Relaxed structures from a DFT study of Re on Zr's site in ZrSiO4 (I41/amd)

They can include metastable forms and reference structures, such as a clean host or a free molecule. Learned potentials proposed many of the starting structures, and made any amorphous part.

A periodic cell (O64ReSi16Zr15, charge +3), relaxed in r2SCAN with forces of up to 0.31 eV/Å left:
96
Lattice="6.6226 -6.6226 5.988 6.6226 6.6226 5.988 -6.6226 -6.6226 5.988" pbc="T T T"
O -1.215 -1.657 2.663
O 1.217 -1.657 2.664
Si 0 -1.657 3.742
Zr 3.309 1.653 3.741
O 3.366 -2.879 4.181
O 3.367 -0.435 4.181
O 0 -2.873 4.82
O 0 -0.441 4.82
Zr 0 -4.971 5.24
Si 3.384 -1.657 5.231
O -2.101 -4.965 5.657
O 2.102 -4.965 5.655
O -4.554 -4.942 5.674
O 4.556 -4.942 5.672
O 4.555 1.627 5.674
O 2.102 1.651 5.655
O 2.204 -1.657 6.339
O 4.722 -1.655 6.289
Si -3.32 -4.96 6.737
Si 3.32 -4.96 6.735
Zr -0.001 -1.653 6.709
Re 6.627 -1.66 6.733
Si 3.319 1.646 6.736
Zr 6.624 4.966 6.762
O 0.001 -6.19 7.145
O 6.623 -6.076 7.133
O 6.623 2.761 7.133
O 0.001 -3.737 7.158
O 6.623 -3.561 7.183
O 6.622 0.244 7.183
O -3.313 -6.178 7.817
O 3.314 -6.177 7.816
O -3.337 -3.724 7.8
O 3.338 -3.725 7.799
O 3.338 0.41 7.799
O 3.314 2.864 7.816
Zr -3.308 -8.281 8.226
Zr 3.309 -8.28 8.232
Si 0.001 -4.969 8.216
Si 6.623 -4.896 8.242
Si 6.623 1.583 8.242
Zr 3.242 -1.658 8.281
O 5.469 -1.656 8.514
O 7.777 -1.656 8.516
O -1.208 -1.657 8.649
O 1.208 -1.657 8.649
O -1.213 -8.278 8.704
O 1.213 -8.278 8.702
O -1.21 -4.98 9.306
O 1.212 -4.98 9.306
O 5.4 -4.914 9.29
O 7.846 -4.914 9.291
O 5.399 1.599 9.289
O 7.846 1.6 9.29
Zr 3.316 -4.969 9.733
Si 0 -1.657 9.73
Si 6.623 -1.657 9.705
Zr 3.311 1.659 9.731
Zr 9.932 1.657 9.728
Si 0.001 -8.279 9.756
O 3.258 -9.502 10.17
O 3.258 -7.055 10.169
O 3.324 -2.866 10.153
O 9.922 -2.866 10.154
O 3.325 -0.446 10.154
O 9.921 -0.447 10.154
O -0.001 -2.864 10.81
O 6.624 -2.871 10.756
O 0 -0.449 10.81
O 6.623 -0.443 10.757
O -0.001 -9.435 10.942
O -0.001 -7.122 10.944
Zr 0.003 -11.659 11.18
Si 3.24 -8.278 11.218
Zr 6.62 -4.967 11.231
Zr 0 -4.897 11.178
Si 3.314 -1.657 11.245
Si 9.932 -1.656 11.246
O 4.521 -4.97 11.644
O 2.066 -4.994 11.662
O 1.904 -8.278 12.277
O 4.419 -8.28 12.326
O 2.08 -1.657 12.301
O 4.536 -1.656 12.314
O 8.711 -1.656 12.316
O 11.165 -1.656 12.303
Si 3.303 -4.976 12.724
Zr 6.621 -1.658 12.723
O 6.623 -6.198 13.146
O 6.624 -3.744 13.133
O 3.284 -6.212 13.787
O 3.308 -3.759 13.804
Si 6.623 -4.966 14.202
Zr 3.381 -8.278 14.266
O 5.413 -4.955 15.294
O 7.833 -4.956 15.293

A periodic cell (O64ReSi16Zr15, charge +1, atomic moments summing to 1.9 μB), relaxed in r2SCAN with forces of up to 0.14 eV/Å left:
96
Lattice="6.6226 -6.6226 5.988 6.6226 6.6226 5.988 -6.6226 -6.6226 5.988" pbc="T T T"
O -1.224 -1.663 2.678
O 1.224 -1.662 2.678
Si 0 -1.669 3.744
Zr 3.323 1.654 3.751
O 3.351 -2.881 4.194
O 3.376 -0.44 4.189
O 0 -2.887 4.815
O 0 -0.459 4.834
Zr 0 -4.975 5.238
Si 3.401 -1.659 5.26
O -4.54 -4.971 5.673
O -2.094 -4.968 5.667
O 2.094 -4.968 5.667
O 4.54 -4.971 5.674
O 2.091 1.646 5.675
O 4.53 1.671 5.664
O 2.173 -1.655 6.332
O 4.655 -1.658 6.342
Si -3.315 -4.969 6.744
Si 3.315 -4.969 6.745
Zr 0.001 -1.667 6.719
Si 3.316 1.655 6.743
Zr 6.622 4.936 6.749
Re 6.623 -1.767 6.883
O 0 -3.737 7.132
O 6.623 0.312 7.124
O 0 -6.189 7.181
O 6.623 -6.179 7.152
O 6.623 -3.75 7.169
O 6.623 2.803 7.17
O -3.304 -6.188 7.82
O 3.304 -6.188 7.821
O -3.346 -3.737 7.805
O 3.346 -3.736 7.805
O 3.319 0.427 7.813
O 3.317 2.869 7.826
Zr -3.3 -8.283 8.249
Zr 3.3 -8.283 8.246
Si 0 -4.941 8.228
Si 6.623 1.553 8.213
Si 6.623 -4.991 8.255
Zr 3.275 -1.657 8.258
O 5.454 -1.676 8.606
O 7.791 -1.676 8.606
O -1.213 -8.345 8.677
O 1.213 -8.345 8.677
O -1.213 -1.659 8.653
O 1.213 -1.659 8.653
O 5.4 -4.981 9.315
O 7.845 -4.981 9.315
O -1.234 -4.873 9.278
O 1.234 -4.872 9.278
O 5.407 1.591 9.298
O 7.838 1.591 9.298
Zr 3.299 -4.969 9.739
Si 0 -1.648 9.736
Zr 3.322 1.656 9.738
Zr 9.924 1.657 9.739
Si 0 -8.215 9.756
Si 6.622 -1.674 9.767
O 3.271 -9.503 10.182
O 3.247 -7.063 10.177
O 3.344 -2.866 10.154
O 9.902 -2.866 10.154
O 3.322 -0.444 10.158
O 9.924 -0.444 10.157
O 0 -6.883 10.617
O 0 -2.853 10.821
O 6.622 -2.898 10.803
O 6.622 -0.451 10.808
O 0 -0.425 10.804
O 0 -9.339 10.977
Zr 0 -11.606 11.222
Si 3.222 -8.282 11.248
Zr 0 -4.953 11.207
Zr 6.624 -4.988 11.24
Si 3.316 -1.657 11.244
Si 9.929 -1.657 11.244
O 2.094 -4.952 11.652
O 4.533 -4.976 11.663
O 1.967 -8.281 12.33
O 4.45 -8.278 12.32
O 2.09 -1.662 12.308
O 4.537 -1.658 12.316
O 8.708 -1.657 12.315
O 11.156 -1.661 12.307
Si 3.307 -4.968 12.731
Zr 6.623 -1.669 12.759
O 6.623 -3.764 13.138
O 6.623 -6.204 13.171
O 3.303 -6.196 13.801
O 3.307 -3.754 13.814
Zr 3.347 -8.281 14.246
Si 6.623 -4.966 14.226
O 5.411 -4.935 15.313
O 7.835 -4.935 15.313

A periodic cell (O64ReSi16Zr15, charge -1, atomic moments summing to 1.9 μB), relaxed in r2SCAN with forces of up to 0.32 eV/Å left:
96
Lattice="6.6226 -6.6226 5.988 6.6226 6.6226 5.988 -6.6226 -6.6226 5.988" pbc="T T T"
O -1.225 -1.654 2.675
O 1.226 -1.653 2.676
Si 0 -1.654 3.734
Zr 3.321 1.662 3.742
O 3.344 -2.87 4.17
O 3.351 -0.433 4.169
O 0.001 -2.869 4.809
O 0.001 -0.438 4.811
Zr 0 -4.956 5.243
Si 3.384 -1.651 5.253
O -4.527 -4.971 5.655
O -2.092 -4.955 5.671
O 2.093 -4.953 5.671
O 4.528 -4.972 5.653
O 2.09 1.657 5.667
O 4.525 1.671 5.654
O 4.591 -1.655 6.335
O 2.128 -1.649 6.302
Si -3.32 -4.96 6.735
Si 3.321 -4.959 6.734
Zr -0.001 -1.649 6.716
Si 3.316 1.66 6.733
Zr 6.624 4.965 6.726
O 6.622 -3.771 7.144
O 0.001 -3.729 7.133
Re 6.622 -1.683 7.109
O 6.622 0.431 7.14
O 0 -6.165 7.182
O 6.624 -6.198 7.17
O 6.623 2.871 7.177
O -3.312 -6.181 7.808
O 3.311 -6.18 7.807
O -3.339 -3.74 7.805
O 3.342 -3.739 7.804
O 3.322 0.442 7.805
O 3.318 2.88 7.806
Zr -3.298 -8.276 8.234
Zr 3.3 -8.275 8.238
Si 6.623 -4.975 8.231
Si 0 -4.93 8.233
Zr 3.299 -1.648 8.227
Si 6.623 1.636 8.23
O -1.222 -8.292 8.621
O 1.223 -8.291 8.62
O -1.213 -1.653 8.643
O 1.213 -1.653 8.643
O 5.354 -1.587 8.779
O 7.89 -1.591 8.778
O 5.405 -4.967 9.311
O 7.842 -4.964 9.312
O -1.239 -4.87 9.271
O 1.241 -4.87 9.27
O 5.403 1.641 9.314
O 7.842 1.641 9.314
Si 0.001 -8.267 9.724
Zr 3.305 -4.961 9.731
Si 0 -1.648 9.731
Zr 3.304 1.661 9.729
Zr 9.941 1.66 9.727
Si 6.623 -1.637 9.808
O 3.279 -9.494 10.159
O 3.273 -7.054 10.157
O 3.302 -2.868 10.155
O 9.944 -2.868 10.155
O 3.278 -0.425 10.162
O 9.965 -0.426 10.162
O 0.001 -6.913 10.558
O 0.001 -9.566 10.652
O 0 -2.865 10.806
O 6.622 -2.883 10.825
O 0 -0.427 10.798
O 6.625 -0.422 10.866
Zr 0.001 -11.528 11.212
Si 3.24 -8.274 11.24
Zr 0 -5.015 11.212
Zr 6.62 -4.971 11.228
Si 3.302 -1.649 11.226
Si 9.944 -1.649 11.226
O 2.097 -4.952 11.642
O 4.532 -4.965 11.656
O 2.034 -8.277 12.324
O 4.496 -8.272 12.289
O 2.092 -1.656 12.306
O 8.716 -1.65 12.288
O 11.153 -1.655 12.307
O 4.53 -1.647 12.286
Si 3.306 -4.962 12.722
Zr 6.622 -1.651 12.763
O 6.623 -6.193 13.131
O 6.624 -3.759 13.145
O 3.301 -6.18 13.793
O 3.304 -3.743 13.795
Zr 3.324 -8.269 14.213
Si 6.623 -4.98 14.214
O 5.391 -5.008 15.264
O 7.855 -5.008 15.263

A periodic cell (O64ReSi16Zr15, charge -3), relaxed in r2SCAN with forces of up to 0.24 eV/Å left:
96
Lattice="6.6226 -6.6226 5.988 6.6226 6.6226 5.988 -6.6226 -6.6226 5.988" pbc="T T T"
O -1.229 -1.646 2.709
O 1.228 -1.622 2.687
Si 0.01 -1.65 3.753
Zr 3.346 1.642 3.764
O 3.228 -2.878 4.12
O 3.375 -0.452 4.186
O 0.02 -2.876 4.817
O 0.005 -0.44 4.839
Zr 0.029 -4.971 5.23
Si 3.34 -1.699 5.237
O -4.471 -4.959 5.661
O -2.052 -4.98 5.691
O 2.106 -4.973 5.678
O 4.536 -4.923 5.692
O 2.106 1.667 5.699
O 4.528 1.674 5.671
Re 6.699 -2.076 6.099
O 4.544 -1.802 6.309
O 2.11 -1.65 6.301
Si -3.284 -4.969 6.75
Si 3.323 -4.974 6.75
Zr 6.628 5.013 6.71
Zr 0.024 -1.648 6.769
Si 3.329 1.653 6.755
O 0.067 -6.156 7.135
O 6.654 0.504 7.119
O 6.61 -6.23 7.246
O 0.027 -3.736 7.17
O 6.631 2.938 7.209
O 6.805 -3.776 7.327
O -3.329 -6.196 7.809
O 3.33 -6.206 7.812
O -3.269 -3.774 7.845
O 3.293 -3.782 7.847
O 3.323 0.433 7.817
O 3.335 2.872 7.822
Zr -3.305 -8.28 8.217
Zr 3.322 -8.291 8.246
Si 0.024 -4.96 8.237
Zr 3.395 -1.678 8.216
Si 6.638 1.659 8.223
Si 6.665 -5.017 8.3
O -1.216 -8.044 8.481
O 1.22 -8.3 8.633
O 1.234 -1.657 8.659
O -1.205 -1.643 8.662
O 5.297 -1.665 8.837
O 7.939 -1.647 8.799
O -1.215 -4.962 9.278
O 1.24 -4.99 9.305
O 5.417 1.652 9.316
O 7.855 1.659 9.318
O 7.871 -5.053 9.394
O 5.42 -4.98 9.353
Si -0.049 -8.228 9.643
Zr 3.315 -4.976 9.744
Si 6.631 -1.663 9.701
Zr 3.307 1.639 9.748
Zr 9.975 1.639 9.737
Si 0.015 -1.642 9.751
O 3.366 -9.51 10.15
O 3.281 -7.076 10.173
O 3.254 -2.902 10.168
O 9.979 -2.895 10.183
O 3.254 -0.428 10.171
O 9.971 -0.43 10.197
O -0.677 -9.566 10.321
O -0.107 -6.996 10.704
O 0.002 -2.897 10.794
O 6.646 -2.885 10.812
O 0.038 -0.452 10.841
O 6.635 -0.44 10.811
Si 3.331 -8.306 11.24
Si 3.287 -1.667 11.208
Si 9.951 -1.666 11.236
Zr 0.026 -11.246 11.33
Zr 0.01 -5.004 11.289
Zr 6.642 -4.962 11.266
O 2.121 -4.954 11.646
O 4.547 -5.008 11.676
O 4.529 -1.672 12.239
O 2.152 -8.391 12.333
O 4.569 -8.262 12.29
O 2.107 -1.678 12.323
O 8.727 -1.671 12.3
O 11.15 -1.674 12.329
Si 3.319 -4.985 12.735
Zr 6.619 -1.637 12.682
O 6.713 -6.172 13.156
O 6.578 -3.738 13.173
O 3.265 -6.204 13.793
O 3.341 -3.753 13.786
Zr 3.258 -8.292 14.231
Si 6.618 -4.966 14.251
O 5.343 -5.132 15.207
O 7.845 -4.852 15.305

A periodic cell (O64ReSi16Zr15, charge -2, atomic moments summing to 1 μB), relaxed in r2SCAN with forces of up to 0.22 eV/Å left:
96
Lattice="6.6226 -6.6226 5.988 6.6226 6.6226 5.988 -6.6226 -6.6226 5.988" pbc="T T T"
O -1.227 -1.648 2.685
O 1.228 -1.648 2.686
Si 0 -1.65 3.74
Zr 3.33 1.669 3.742
O 3.366 -2.866 4.167
O 3.367 -0.431 4.168
O 0 -2.871 4.808
O 0 -0.428 4.808
Zr 0 -4.98 5.226
Si 3.404 -1.649 5.259
O -2.096 -4.97 5.661
O 2.097 -4.969 5.66
O -4.534 -4.946 5.664
O 4.534 -4.947 5.663
O 2.096 1.67 5.66
O 4.535 1.651 5.665
O 2.109 -1.65 6.266
O 4.585 -1.65 6.36
Si -3.317 -4.963 6.733
Si 3.317 -4.963 6.732
Zr 0 -1.647 6.709
Si 3.317 1.664 6.732
Zr 6.624 4.972 6.736
O 0.001 -6.172 7.143
O 0 -3.737 7.132
O 6.624 -6.187 7.174
O 6.623 -3.751 7.17
O 6.623 0.452 7.17
O 6.623 2.889 7.177
Re 6.623 -1.652 7.351
O -3.323 -6.187 7.8
O 3.322 -6.187 7.8
O -3.299 -3.756 7.81
O 3.3 -3.756 7.81
O 3.302 0.456 7.808
O 3.319 2.888 7.8
Zr -3.292 -8.274 8.232
Zr 3.292 -8.273 8.236
Si 6.623 -4.964 8.236
Si 0 -4.949 8.217
Zr 3.267 -1.649 8.208
Si 6.623 1.665 8.237
O -1.218 -8.269 8.593
O 1.219 -8.268 8.592
O -1.197 -1.649 8.634
O 1.198 -1.65 8.633
O 5.131 -1.646 8.899
O 8.115 -1.65 8.899
O 5.402 -4.966 9.313
O 7.845 -4.965 9.314
O -1.231 -4.915 9.265
O 1.232 -4.915 9.265
O 5.399 1.665 9.312
O 7.846 1.665 9.313
Si 0.001 -8.27 9.704
Zr 3.296 -4.953 9.731
Si 0 -1.649 9.735
Si 6.623 -1.648 9.662
Zr 3.294 1.655 9.728
Zr 9.951 1.655 9.726
O 3.258 -9.49 10.156
O 3.257 -7.052 10.156
O 3.196 -2.889 10.184
O 10.051 -2.889 10.184
O 3.193 -0.409 10.186
O 10.052 -0.409 10.186
O 0 -9.596 10.588
O 0.001 -6.949 10.594
O 0 -2.873 10.8
O 6.622 -2.87 10.782
O 0 -0.428 10.804
O 6.625 -0.429 10.785
Zr 0.001 -11.502 11.211
Si 3.219 -8.271 11.246
Zr 0 -5.042 11.214
Zr 6.621 -4.941 11.223
Si 3.271 -1.649 11.222
Si 9.975 -1.65 11.221
O 4.526 -4.952 11.649
O 2.088 -4.971 11.653
O 2.039 -8.274 12.348
O 4.514 -8.273 12.253
O 2.083 -1.652 12.331
O 11.162 -1.651 12.331
O 4.52 -1.648 12.259
O 8.727 -1.65 12.26
Si 3.306 -4.958 12.721
Zr 6.622 -1.652 12.683
O 6.623 -6.184 13.121
O 6.624 -3.747 13.136
O 3.32 -6.167 13.796
O 3.303 -3.735 13.789
Zr 3.357 -8.271 14.196
Si 6.623 -4.973 14.207
O 5.39 -5.01 15.254
O 7.855 -5.01 15.254

A periodic cell (O64ReSi16Zr15, atomic moments summing to 2.9 μB), relaxed in r2SCAN with forces of up to 0.20 eV/Å left:
96
Lattice="6.6226 -6.6226 5.988 6.6226 6.6226 5.988 -6.6226 -6.6226 5.988" pbc="T T T"
O -1.222 -1.65 2.666
O 1.223 -1.649 2.667
Si 0 -1.65 3.73
Zr 3.317 1.659 3.744
O 3.351 -2.868 4.172
O 3.352 -0.432 4.171
O 0 -2.864 4.809
O 0 -0.437 4.81
Zr 0 -4.949 5.246
Si 3.394 -1.65 5.25
O -4.532 -4.966 5.658
O -2.094 -4.954 5.668
O 2.095 -4.954 5.667
O 4.533 -4.966 5.657
O 2.092 1.655 5.666
O 4.534 1.665 5.658
O 2.149 -1.651 6.31
O 4.626 -1.649 6.323
Si -3.319 -4.958 6.735
Si 3.32 -4.958 6.735
Zr -0.001 -1.645 6.707
Si 3.318 1.659 6.733
Zr 6.624 4.973 6.729
O 0.001 -3.724 7.14
Re 6.623 -1.651 7.067
O 0.001 -6.163 7.169
O 6.623 -6.148 7.156
O 6.624 -3.692 7.175
O 6.623 0.395 7.174
O 6.623 2.849 7.16
O -3.313 -6.176 7.811
O 3.313 -6.176 7.81
O -3.336 -3.733 7.802
O 3.336 -3.733 7.802
O 3.334 0.434 7.802
O 3.316 2.877 7.809
Zr -3.298 -8.275 8.232
Zr 3.299 -8.273 8.237
Si 0.001 -4.935 8.227
Si 6.623 -4.94 8.236
Zr 3.273 -1.649 8.231
Si 6.623 1.64 8.238
O -1.22 -8.272 8.637
O 1.22 -8.272 8.636
O -1.211 -1.651 8.643
O 1.212 -1.651 8.643
O 5.405 -1.648 8.713
O 7.841 -1.648 8.713
O -1.231 -4.898 9.279
O 1.232 -4.898 9.279
O 5.404 -4.945 9.31
O 7.842 -4.946 9.311
O 5.402 1.644 9.312
O 7.843 1.644 9.312
Si 0 -8.272 9.736
Zr 3.308 -4.963 9.733
Si 0 -1.649 9.732
Zr 3.302 1.665 9.729
Zr 9.943 1.665 9.727
Si 6.623 -1.65 9.816
O 3.312 -2.865 10.148
O 9.934 -2.865 10.149
O 3.312 -0.434 10.149
O 9.934 -0.433 10.15
O 3.272 -9.492 10.161
O 3.272 -7.053 10.16
O 0 -9.572 10.67
O 0 -6.968 10.664
O 0 -2.867 10.803
O 6.623 -2.879 10.838
O 0 -0.43 10.802
O 6.623 -0.421 10.841
Zr 0.001 -11.544 11.198
Si 3.229 -8.272 11.237
Zr 0 -4.997 11.197
Zr 6.621 -4.974 11.236
Si 3.309 -1.65 11.227
Si 9.937 -1.65 11.227
O 2.089 -4.957 11.646
O 4.53 -4.967 11.655
O 1.998 -8.271 12.311
O 4.474 -8.274 12.298
O 2.091 -1.649 12.298
O 4.533 -1.648 12.293
O 8.714 -1.649 12.294
O 11.154 -1.649 12.299
Si 3.304 -4.963 12.722
Zr 6.622 -1.652 12.777
O 6.623 -6.198 13.129
O 6.624 -3.758 13.154
O 3.288 -6.189 13.789
O 3.306 -3.746 13.798
Zr 3.351 -8.27 14.219
Si 6.623 -4.985 14.214
O 5.393 -5.02 15.269
O 7.852 -5.02 15.268

A periodic cell (O64ReSi16Zr15, charge +2, atomic moments summing to 1 μB), relaxed in r2SCAN with forces of up to 0.24 eV/Å left:
96
Lattice="6.6226 -6.6226 5.988 6.6226 6.6226 5.988 -6.6226 -6.6226 5.988" pbc="T T T"
O -1.215 -1.655 2.662
O 1.216 -1.654 2.663
Si 0 -1.654 3.742
Zr 3.308 1.652 3.741
O 3.341 -2.875 4.176
O 3.34 -0.433 4.177
O 0 -2.869 4.822
O 0 -0.439 4.821
Zr 0 -4.963 5.234
Si 3.37 -1.654 5.237
O -4.541 -4.959 5.669
O -2.093 -4.967 5.661
O 2.093 -4.967 5.66
O 4.541 -4.959 5.668
O 2.094 1.659 5.66
O 4.541 1.65 5.668
O 2.167 -1.655 6.329
O 4.648 -1.653 6.301
Si -3.312 -4.965 6.737
Si 3.313 -4.964 6.736
Zr 0 -1.652 6.721
Re 6.624 -1.658 6.732
Si 3.313 1.655 6.737
Zr 6.624 4.969 6.753
O 0.001 -6.191 7.149
O 6.623 -6.109 7.143
O 6.623 2.799 7.14
O 0.001 -3.742 7.169
O 6.624 -3.631 7.173
O 6.623 0.318 7.176
O -3.31 -6.184 7.813
O 3.31 -6.184 7.812
O -3.318 -3.736 7.805
O 3.318 -3.737 7.805
O 3.319 0.428 7.805
O 3.31 2.874 7.813
Zr -3.312 -8.277 8.237
Zr 3.313 -8.276 8.242
Si 0.001 -4.974 8.227
Si 6.623 -4.908 8.237
Zr 3.261 -1.655 8.246
Si 6.623 1.597 8.234
O 5.472 -1.657 8.506
O 7.775 -1.656 8.506
O -1.214 -8.274 8.713
O 1.214 -8.275 8.713
O -1.212 -1.653 8.654
O 1.213 -1.653 8.653
O -1.21 -4.993 9.317
O 1.211 -4.992 9.317
O 5.402 -4.936 9.297
O 7.844 -4.937 9.298
O 5.403 1.629 9.296
O 7.842 1.629 9.296
Zr 3.317 -4.97 9.73
Si 0 -1.652 9.73
Si 6.623 -1.655 9.695
Zr 3.315 1.661 9.733
Zr 9.93 1.661 9.731
Si 0 -8.275 9.769
O 3.339 -2.863 10.144
O 9.906 -2.864 10.145
O 3.341 -0.445 10.144
O 9.905 -0.445 10.145
O 3.282 -9.498 10.165
O 3.283 -7.054 10.166
O 6.623 -0.441 10.749
O -0.001 -2.866 10.807
O 6.624 -2.868 10.75
O 0 -0.441 10.809
O -0.001 -9.431 10.953
O 0 -7.121 10.956
Zr 0.001 -11.636 11.212
Si 3.253 -8.276 11.224
Zr 6.62 -4.969 11.225
Zr 0 -4.913 11.209
Si 3.321 -1.654 11.235
Si 9.925 -1.654 11.236
O 4.528 -4.963 11.648
O 2.081 -4.972 11.657
O 1.976 -8.276 12.288
O 4.455 -8.277 12.318
O 2.088 -1.655 12.294
O 4.539 -1.655 12.311
O 8.707 -1.655 12.313
O 11.157 -1.655 12.295
Si 3.31 -4.967 12.725
Zr 6.622 -1.653 12.727
O 6.623 -3.737 13.138
O 6.623 -6.188 13.155
O 3.303 -6.195 13.793
O 3.312 -3.748 13.802
Zr 3.362 -8.276 14.234
Si 6.623 -4.956 14.214
O 5.413 -4.938 15.304
O 7.833 -4.938 15.304

A periodic cell (O64ReSi16Zr15, atomic moments summing to 2.9 μB), relaxed in r2SCAN with forces of up to 0.17 eV/Å left:
96
Lattice="6.6226 -6.6226 5.988 6.6226 6.6226 5.988 -6.6226 -6.6226 5.988" pbc="T T T"
O -1.224 -1.666 2.679
O 1.221 -1.664 2.667
Si 0.001 -1.67 3.739
Zr 3.329 1.659 3.741
O 3.317 -2.888 4.174
O 3.349 -0.45 4.175
O 0.006 -2.894 4.8
O 0.004 -0.451 4.814
Zr 0.004 -4.987 5.228
Si 3.327 -1.67 5.244
O -4.529 -4.983 5.664
O -2.089 -4.972 5.658
O 2.101 -4.98 5.657
O 4.545 -4.956 5.665
O 2.093 1.648 5.662
O 4.533 1.64 5.66
O 2.111 -1.659 6.318
O 4.542 -1.693 6.353
Si -3.307 -4.978 6.737
Si 3.321 -4.972 6.734
Re 6.53 -1.769 6.734
Zr -0.015 -1.662 6.724
Si 3.316 1.645 6.732
Zr 6.629 4.936 6.747
O 6.633 -6.181 7.15
O 6.608 -3.754 7.117
O 0.007 -3.746 7.125
O 6.608 0.345 7.077
O 0.005 -6.19 7.18
O 6.631 2.808 7.165
O -3.304 -6.2 7.809
O 3.312 -6.194 7.809
O -3.313 -3.761 7.808
O 3.331 -3.749 7.804
O 3.311 0.422 7.805
O 3.322 2.862 7.812
Zr -3.302 -8.292 8.228
Zr 3.307 -8.289 8.241
Si 6.623 -4.968 8.227
Si 0.007 -4.945 8.223
Zr 3.311 -1.664 8.248
Si 6.624 1.549 8.198
O -1.218 -8.342 8.643
O 1.221 -8.319 8.623
O -1.193 -1.668 8.64
O 5.516 -1.626 8.609
O 1.237 -1.666 8.659
O 7.992 -1.677 8.855
O 5.403 -4.973 9.293
O 7.844 -4.951 9.295
O -1.224 -4.895 9.276
O 1.24 -4.886 9.275
O 5.407 1.587 9.285
O 7.843 1.563 9.282
Si 0.009 -8.23 9.7
Zr 3.306 -4.98 9.732
Si 0.012 -1.658 9.727
Zr 9.936 1.635 9.722
Zr 3.322 1.654 9.73
Si 6.683 -1.662 9.758
O 3.354 -2.873 10.145
O 3.261 -9.508 10.174
O 3.236 -7.073 10.174
O 10.017 -2.894 10.179
O 3.329 -0.448 10.15
O 10.028 -0.431 10.182
O -0.008 -6.917 10.597
O 0.004 -2.861 10.817
O 6.576 -2.891 10.814
O 0.005 -0.434 10.796
O 6.599 -0.45 10.837
O 0.044 -9.395 10.853
Zr 0.009 -11.606 11.207
Zr 0.003 -4.969 11.2
Zr 6.623 -4.974 11.227
Si 3.322 -1.663 11.231
Si 9.97 -1.665 11.234
Si 3.222 -8.292 11.26
O 2.1 -4.963 11.646
O 4.535 -4.985 11.648
O 4.482 -8.286 12.292
O 2.092 -1.669 12.289
O 4.529 -1.658 12.311
O 8.726 -1.667 12.278
O 11.169 -1.665 12.33
O 2.016 -8.306 12.379
Si 3.316 -4.978 12.723
Zr 6.623 -1.671 12.722
O 6.633 -3.765 13.133
O 6.624 -6.201 13.157
O 3.332 -6.193 13.799
O 3.308 -3.757 13.796
Zr 3.32 -8.29 14.243
Si 6.63 -4.971 14.215
O 7.846 -4.962 15.294
O 5.419 -4.938 15.301

A periodic cell (O64ReSi16Zr15, charge -1, atomic moments summing to 1.9 μB), relaxed in r2SCAN with forces of up to 0.15 eV/Å left:
96
Lattice="6.6226 -6.6226 5.988 6.6226 6.6226 5.988 -6.6226 -6.6226 5.988" pbc="T T T"
O -1.248 -1.661 2.701
O 1.198 -1.661 2.686
Si -0.022 -1.666 3.759
Zr 3.305 1.662 3.761
O 3.269 -2.886 4.181
O 3.305 -0.447 4.185
O -0.018 -2.892 4.816
O -0.017 -0.446 4.831
Zr -0.02 -4.979 5.248
Si 3.277 -1.669 5.259
O -4.543 -4.993 5.677
O -2.109 -4.967 5.681
O 2.071 -4.977 5.682
O 4.509 -4.962 5.676
O 2.064 1.654 5.682
O 4.501 1.651 5.675
O 2.048 -1.655 6.322
O 4.451 -1.697 6.37
Re 6.503 -1.761 6.749
Si 3.289 1.65 6.75
Si -3.329 -4.975 6.756
Si 3.296 -4.971 6.753
Zr -0.038 -1.659 6.751
Zr 6.605 4.943 6.755
O 6.573 -3.813 7.135
O -0.017 -3.746 7.146
O 6.585 0.411 7.093
O -0.021 -6.187 7.203
O 6.612 -6.218 7.182
O 6.609 2.854 7.197
O -3.325 -6.2 7.824
O 3.288 -6.195 7.823
O -3.333 -3.764 7.831
O 3.302 -3.757 7.83
O 3.276 0.436 7.827
O 3.297 2.87 7.825
Si 6.597 -4.99 8.244
Si -0.018 -4.941 8.247
Zr 3.312 -1.66 8.242
Si 6.599 1.582 8.216
Zr -3.326 -8.29 8.251
Zr 3.286 -8.288 8.259
O 1.201 -8.313 8.632
O -1.245 -8.343 8.657
O -1.216 -1.662 8.662
O 1.22 -1.661 8.682
O 5.477 -1.606 8.652
O 7.987 -1.67 8.917
O 5.381 -4.994 9.324
O 7.817 -4.962 9.321
O -1.253 -4.886 9.293
O 1.219 -4.879 9.292
O 5.384 1.613 9.31
O 7.817 1.584 9.309
Si -0.012 -8.235 9.718
Si -0.007 -1.651 9.747
Zr 9.913 1.639 9.742
Zr 3.297 1.656 9.746
Zr 3.283 -4.975 9.751
Si 6.651 -1.654 9.776
O 3.255 -9.504 10.186
O 3.229 -7.071 10.185
O 3.336 -2.872 10.163
O 9.998 -2.893 10.198
O 3.311 -0.44 10.168
O 10.008 -0.424 10.203
O -0.034 -6.897 10.573
O 0.038 -9.412 10.84
O -0.018 -2.86 10.832
O 6.549 -2.887 10.836
O -0.018 -0.424 10.813
O 6.573 -0.442 10.864
Zr -0.024 -4.982 11.237
Zr 6.598 -4.972 11.246
Si 3.302 -1.659 11.242
Si 9.945 -1.662 11.248
Zr -0.016 -11.576 11.252
Si 3.224 -8.289 11.278
O 2.083 -4.951 11.659
O 4.514 -4.982 11.67
O 4.498 -8.28 12.296
O 2.074 -1.665 12.304
O 4.506 -1.654 12.327
O 8.7 -1.664 12.291
O 11.142 -1.662 12.348
O 2.053 -8.298 12.401
Si 3.293 -4.973 12.74
Zr 6.6 -1.665 12.743
O 6.598 -6.193 13.178
O 6.61 -3.759 13.154
O 3.316 -6.181 13.823
O 3.283 -3.75 13.809
Zr 3.286 -8.287 14.241
Si 6.606 -4.964 14.238
O 7.824 -4.956 15.312
O 5.394 -4.928 15.319
